Calculated properties

- Re2MoO9 in #65: SevenNet-0 (machine-learned potential) lowest zone-center optical phonon frequency (negative if imaginary) -53.69 cm⁻¹
- TiV2NbO8 in #35, uniaxial strain ∥ [001]: -3%: DFT-PBE density of states within about 0.4 eV of the Fermi energy 0.367 states/eV per atom, spin polarization P close to the Fermi level 83.79 %, largest local spin magnetic moment μ_spin 1.319 μB
- L12 FePd3, +1.6% biaxial strain parallel to (110): DFT-PBEsol net magnetization 1.08 Bohr magnetons per atom [experimental value: unstrained FePd3 (Cu3Au type, Pm-3m): saturation moment per atom = 1.1 μB (polycrystal, atomically ordered, extrapolated to 0 K, magnetisation)]
- Cr3O in #163: PET-OMAD-S (machine-learned potential) (remark: without LO-TO splitting) highest optical phonon frequency at Γ 494 cm⁻¹
- Ge2SbAlTe5 in P3m1, +2% biaxial strain in the (0001) plane: DFT (LDA) strain energy 5.941 meV atom⁻¹, average in-plane stress (tensile positive) 1.683 GPa
- NiGe in #216: revPBE density of states within about 0.2 eV of the Fermi energy 0.544 states/eV per atom, avg. Fermi velocity vF 7.624 10⁵ m/s
- BiCuSeO in #129, at 10 gigapascals: DFT (LDA) (remark: without LO-TO splitting) highest optical phonon frequency at Γ 469 cm⁻¹
- K2Mg3Ga3 in R3m: DFT-PBEsol ρ_calc 3.263 g/cc, nearest-neighbor distance averaged over all atoms 3.065 Å, unit cell dimension a 5.064 Å, lattice constant c 24.77 Å, average nearest-neighbor distance at the 14-coordinate Mg site 3.306 Å
- HfMoN2 in #187: optB88-vdW ΔEf -1.15 eV/atom
- L12 MnPt3 in Pm-3m, at 6 GPa: DFT-PBEsol net magnetization 1.04 Bohr magnetons per atom [experimental value: MnPt3 (Pm-3m) at ambient pressure: saturation moment per atom = 1.01 μB]
- Hg3SSeTe in #44: Stillinger-Weber (force field) VRH shear modulus G 17.11 GPa, polycrystalline Young's modulus (Hill) 46.17 GPa, isotropic Poisson ratio (VRH) 0.349, longitudinal wave velocity of the polycrystalline aggregate 3.025 km/s, transverse wave speed cT in a polycrystalline solid 1.455 km/s, θD from the mean sound velocity 158.9 K
- ordered Hf0.8Zr0.2O2 in #12, at 5 gigapascals: WC atomic volume 10.5 Å3/atom